formula & space group & system & lab value & theory & remark & result \\
\hline
Ir & - & +1.5% biaxial strain in the (001) plane & - & DFT-PBEsol & - & product of resistivity and electron mean free path in the ab plane 3.639 10⁻¹⁶ Ω m²; c-axis resistivity–mean free path product 3.863 10⁻¹⁶ Ω m²; strain energy per atom 13.52 meV/atom; average in-plane stress (σxx + σyy)/2 (tensile > 0) 9.856 GPa \\
Mo & - & at 2.5 GPa & Mo (Im-3m) at ambient pressure: shear modulus 119.64 GPa (polycrystal, 298 K); Mo (bcc, Im-3m) at ambient pressure: Young's modulus 330 GPa (293 K), C11 460 GPa (single crystal, 298 K), C12 176 GPa & DFT-PBEsol & - & mean density of states in a window of roughly ±0.2 eV centred on EF 0.617 states/eV per atom; Fermi-surface average of vF 8.066 10⁵ m/s; G_VRH 128.6 GPa; polycrystalline Young's modulus (Hill) 336.4 GPa; elastic modulus C11 510.8 GPa; elastic modulus C12 182.9 GPa \\
Nb2 Ta1 & Fd-3m & - & - & AM05 & - & E_form 0.12 eV/atom \\
Au2Bi & Fd-3m & - & - & revPBE & - & mean density of states in a window of roughly ±0.4 eV centred on EF 0.259 states/eV per atom \\
C40 VSi2 & P6222 & - & volume 12.82 Å³/atom (diffraction) & PET-OMAD-S (machine-learned potential) & - & mean atomic volume 12.4 Å^3/atom \\
rock-salt LiI & - & - & volume 27.00 Å³/atom (diffraction) & DFT-PBEsol & - & mean atomic volume 25.7 Å^3/atom \\
Au1 Cu1 In1 Sb1 & P3m1 & - & - & PET-OMat-S (machine-learned potential) & - & lowest zone-centre optic mode frequency (negative when imaginary) 78.71 1/cm \\
Al4 As1 P1 Sb2 & I-42m & - & - & HSE06@PBE & - & calculated bandgap 1.26 eV \\
LiAlSi & F-43m & at 5 GPa & LiAlSi (F-43m) at ambient pressure: volume 17.38 Å³/atom (diffraction) & DFT-r2SCAN & - & mean atomic volume 16.1 Å^3/atom \\
AlB2-type VB2 & P6/mmm & - & - & DFT-r2SCAN & without LO-TO splitting & ω_max(Γ) 936 1/cm \\
cubic perovskite KZnF3 & - & - & shear modulus 39.2 GPa (perovskite, 295 K, Hill average of measured single-crystal constants, ultrasonic pulse), C11 134.5 GPa, C12 52.7 GPa, C44 38.1 GPa & DFT-PBEsol & - & G_VRH 36.63 GPa; polycrystalline Young's modulus (Hill) 95.45 GPa; elastic modulus C11 138.4 GPa; elastic modulus C12 51.94 GPa; elastic modulus C44 32.79 GPa \\
Al1 Ti1 & P-6m2 & 1 + 1 superlattice & - & DFT-PBEsol & - & mean atomic volume 16.2 Å^3/atom \\
geikielite (MgTiO3) & - & - & - & DFT (LDA) & doubtful & electron band mass 3.54 mₑ \\
B4 Hf1 Ta1 & Pmmm & - & - & DFT-PBE & - & mean density of states in a window of roughly ±0.4 eV centred on EF 0.238 states/eV per atom; E_mix (ref. HfB2 and TaB2, both P6/mmm) -5.104 meV/atom \\
CuAu-ordered GaAlN2 & P-4m2 & -1% biaxial strain in the (001) plane & - & DFT-PBEsol & doubtful & average in-plane stress (σxx + σyy)/2 (tensile > 0) -2.883 GPa \\
Li1 Pt1 & P-6m2 & - & - & BLYP & - & Fermi-surface average of vF 8.424 10⁵ m/s; free-carrier plasma energy averaged over all directions 6.672 eV; ωp (basal plane) 7.876 eV; unscreened plasma frequency along c 3.082 eV; direction-averaged ρλ 9.868 10⁻¹⁶ Ω m²; product of resistivity and electron mean free path in the ab plane 7.179 10⁻¹⁶ Ω m² \\
rock-salt LaTe & - & -1.5% biaxial strain in the (111) plane & - & DFT-PBE & without LO-TO splitting & ω_max(Γ) 147 1/cm \\
Al3 Ga1 Sb4 & P-4m2 & - & - & PET-OMAD-S (machine-learned potential) & - & elastic modulus C44 37.04 GPa; polycrystalline Poisson's ratio ν (Hill average) 0.250; Vickers hardness HV from an empirical formula 4.294 GPa; polycrystalline P-wave velocity 4.323 km s⁻¹; polycrystalline transverse sound velocity 2.495 km s⁻¹; Debye characteristic temperature from elastic data 268.5 K \\
LiAsF6 & R-3 & - & highest zone-centre phonon 712 cm⁻¹ (powder, infrared absorption) & DFT-PBEsol & without LO-TO splitting & ω_max(Γ) 665 1/cm \\
white tin (Sn) & - & at 8 GPa & Sn (I41/amd) at ambient pressure: volume 27.06 Å³/atom (298 K, diffraction) & GFN1-xTB (tight binding) & - & mean atomic volume 20.8 Å^3/atom \\
beta-Li3N & P63/mmc & +3% uniaxial strain along [1-100] & - & PBE+D4 & - & strain energy per atom 2.012 meV/atom; axial stress under uniaxial loading (tensile positive) 2.348 GPa \\
B2 HfRu & - & - & - & DFT-PBEsol & - & mean density of states in a window of roughly ±0.2 eV centred on EF 0.229 states/eV per atom; Fermi-surface average of vF 7.250 10⁵ m/s; G_VRH 104.6 GPa; polycrystalline Young's modulus (Hill) 269.9 GPa; elastic modulus C11 399.7 GPa; elastic modulus C12 120.6 GPa \\
pyrite-type NiAs2 & - & - & volume 16.01 Å³/atom (diffraction) & DFT-PBEsol & - & mean atomic volume 15.5 Å^3/atom \\
In1 N3 Sc2 & I4/mmm & +1.5% biaxial strain in the (001) plane, other dimensions held & - & DFT (LDA) & - & electron band mass 0.30 mₑ \\